Calculated properties

## LiMnVI6 [P312]
r2SCAN+U+rVV10 results
calculated min. direct gap: 0.45 eV

## CsCoCl3 [P63/mmc]
PBEsol+DMFT at 600 K results
share of the density of states projected onto magnetic ions at the poorer edge of that gap: 91 %

## CdSiAs2 [Pna21]
r2SCAN+rVV10 results
magnetic moment: 0.00 μB/atom

## Y$_2$RhPd [Fm$\bar{3}$m, no. 225]
r²SCAN results
B$_0$: 106 GPa

## RbNi$_2$AlO$_6$ [P$\bar{3}$1m, no. 162]
r2SCAN+rVV10 results
heat of formation: -1.78 eV/atom

## BeInAlTe$_4$ [I$\bar{4}$, no. 82]
r2SCAN+rVV10 results
calculated density: 5.19 g cm⁻³
E$_{compound}$ − E$_{competing}$ phases: -3 meV per atom
E$_{coh}$: 3.38 eV/atom

## Nb$_4$O$_9$I$_2$ [C2/m, no. 12]
r2SCAN+rVV10 results
calculated density: 5.06 g cm⁻³
E$_{compound}$ − E$_{competing}$ phases: 30 meV per atom
E$_{coh}$: 6.24 eV/atom

## KCuCl3 [Cmcm]
r2SCAN+rVV10 results
mean atomic volume: 27.2 Å³/atom
lab value: KCuCl3 (P21/c): volume 24.06 Å³/atom (diffraction)

## half-Heusler TaIrSn
PBE results
magnetic moment: 0.00 μB/atom

## TaRe$_2$C$_2$ [Cmcm, no. 63]
r²SCAN results
mean atomic volume: 11.4 Å³/atom

## ScSbTe [P4/nmm, no. 129]
r2SCAN+rVV10 results
modulus of rigidity: 35 GPa
Young modulus: 89 GPa

## KAlS$_2$ [I$\bar{4}$2d, no. 122]
r2SCANh results
mean atomic volume: 25.0 Å³/atom